## monoclinic LiNiO₂ in C2/m
r²SCAN+U results
heat of formation: -1.5 eV/atom
experimental value: LiNiO2 (R-3m): formation enthalpy = -1.537 eV/atom (powder, 298 K, high-temperature oxide melt drop solution calorimetry)

## tetragonal CoIn₂Sn in P4₂/mnm
DFT-r2SCAN results
magnetic moment per atom: 0.2 μB per atom

## Mg6V2O9 in R-3
DFT-r2SCAN results
bulk modulus K: 157 GPa

## ZnAlAsS in Pmn21
DFT-r2SCAN results
calculated bandgap: 2.1 eV

## tetragonal Ba₂ScZr₂N₃ in P4/nmm
DFT-r2SCAN results
bulk modulus K: 41 GPa

## orthorhombic Ba₄Sb₂Te in Pbam, neutral Te-site vacancy
r²SCAN+rVV10 results
net magnetic moment of the vacancy supercell relative to the pristine supercell: 0.00 μ_B

## Zn2Mn3O8 in R-3m
r²SCAN+U results
ρ_calc: 5.20 g/cm^3
decomposition energy ΔE_d (compound minus competing phases): 85 meV per atom
experimental value: Zn2Mn3O8 (ordered spinel): density = 5.06 g/cm³ (X-ray density)

## tetragonal Fe₃Te₄ in I4̄2m
DFT-r2SCAN results
calculated minimum direct band gap: 0.42 eV

## Ca2HfO4 in Pbca
DFT-HSE06 results
magnetic moment per atom: 0.0 μB per atom

## monoclinic Ca₂RuCl₆ in C2/m
DFT-r2SCAN results
shear modulus G: 8 GPa
Young modulus: 20 GPa

## triclinic Ag₇AuSi₂O₈ in P1
DFT-r2SCAN results
magnetic moment per atom: 0.0 μB per atom

## orthorhombic Nb₂Mo₃O₁₄ in Pmn2₁
DFT-r2SCAN results
ρ_calc: 4.31 g/cm^3
decomposition energy ΔE_d (compound minus competing phases): 17 meV per atom
energy of cohesion: 6.02 eV/atom